crystal; symmetry; system; functional; remark; result; measured
TaVC2; P4/mmm, #123; -; DFT-PBEsol; -; E_f -0.54 eV atom⁻¹; -
LiCrRu2; Fm-3m, #225; (001)-plane biaxial strain: +1%; DFT-PBEsol; -; "mean density of states in a window of roughly ±0.2 eV centred on E_F 0.802 states/eV per atom; average v_F 3.504 10⁵ m/s; strain energy E_s 2.385 meV/atom; half-trace of the in-plane stress tensor (compression negative) 3.142 GPa"; -
LiAgCl2; R-3m; -1.6% uniaxial strain along [1-100]; DFT-PBEsol; -; "strain energy E_s 0.494 meV/atom; uniaxial stress σ (positive in tension) -0.492 GPa"; -
CoNiB2; Amm2, #38; (001)-plane biaxial strain: +3%; DFT-r2SCAN; -; "mean density of states in a window of roughly ±0.2 eV centred on E_F 0.509 states/eV per atom; average v_F 3.322 10⁵ m/s"; -
Li2MnF6; P-3m1; -; rSCAN; -; net magnetization 0.33 μB per atom; -
Fe3O4; Fd-3m, #227; (110)-plane biaxial strain: +1.6%; DFT-PBEsol; not the ground state; V/N 9.5 A^3/atom; unstrained Fe3O4 (Fd-3m): volume = 10.56 Å³/atom (diffraction)
spinel CoGa2O4; -; +2% uniaxial strain parallel to [110]; DFT-PBEsol; -; net magnetization 0.00 μB per atom; -
LiAg3; I4/mmm, #139; (001)-plane biaxial strain: +1.5%; DFT-PBEsol; -; "unit-cell edge length a 4.052 Å; unit-cell edge length c 7.883 Å; ρ_calc 8.480 g/cm^3; average distance from each atom to its closest neighbor 2.827 Å; shortest bond length from Ag to its first coordination sphere 2.827 Å; longest Ag–neighbour distance in the first coordination sphere 2.866 Å"; -
BaGaGeH; P3m1, #156; (11-20)-plane biaxial strain: +3%; PBE+D3; without LO-TO splitting; highest-frequency Γ mode without LO–TO splitting 1051 cm⁻¹; -
Sb4STe5; Pm, #6; -; PBE+D3(BJ); -; "unit-cell edge length a 7.277 Å; lattice parameter b 4.209 Å; unit-cell edge length c 10.17 Å; ρ_calc 6.340 g/cm^3; average distance from each atom to its closest neighbor 2.913 Å; conventional unit cell angle β 103.3 °"; -
BaSrHfTiO6; Pmmm, #47; -; DFT-r2SCAN; -; theoretical direct band gap 2.913 eV; -
BiSeCl; Pnma, #62; 1.5 GPa; DFT-PBE; -; "unit-cell edge length a 13.09 Å; lattice parameter b 4.091 Å; unit-cell edge length c 6.915 Å; ρ_calc 5.803 g/cm^3; average distance from each atom to its closest neighbor 2.862 Å; shortest bond length from Bi to its first coordination sphere 2.836 Å"; -
SnGeSi2O8; Immm, #71; -; DFT-PBEsol; -; electron effective mass 0.30 m₀; -
B20 CoSi; -; 8 GPa; GFN1-xTB (tight binding); -; V/N 11.1 A^3/atom; -
PbGeTi2O6; P4/mmm, #123; 20 GPa; DFT (LDA); doubtful; electron effective mass 0.57 m₀; -
Fe3TlTe3; P6_3/m, #176; -; DFT-PBEsol; -; V/N 21.6 A^3/atom; volume = 22.84 Å³/atom (diffraction)
InGa2AlSb4; R3m, #160; -; PBE+D3; -; V/N 31.4 A^3/atom; -
LiMgPdSn; F-43m, #216; -; vdW-DF-cx; without LO-TO splitting; highest-frequency Γ mode without LO–TO splitting 354 cm⁻¹; -
ZrHfGe2Si2; C2; -; DFT-PBE; -; V/N 17.3 A^3/atom; -
Li2H2OTe; Pm, #6; -; DFT (LDA); -; E_f -1.07 eV atom⁻¹; -
PtSSe; -; two-dimensional crystal, under an in-plane biaxial strain of +0.8%; rev-vdW-DF2; doubtful; CBM depth below vacuum 4.26 eV; -
HfMoN2; P-6m2, #187; -2% uniaxial strain parallel to [1-100]; DFT-PBE; -; "mean density of states in a window of roughly ±0.2 eV centred on E_F 0.264 states/eV per atom; average v_F 2.622 10⁵ m/s; strain energy E_s 6.119 meV/atom; uniaxial stress σ (positive in tension) -8.975 GPa"; -
Zr3SiO8; Amm2, #38; -; HSE06@PBE; -; theoretical direct band gap 5.396 eV; -
Ba2ZrSnO6; Fm-3m, #225; (001)-plane biaxial strain: +1%; rigid-ion Morse (force field); -; "strain energy E_s 2.973 meV/atom; half-trace of the in-plane stress tensor (compression negative) 3.225 GPa"; -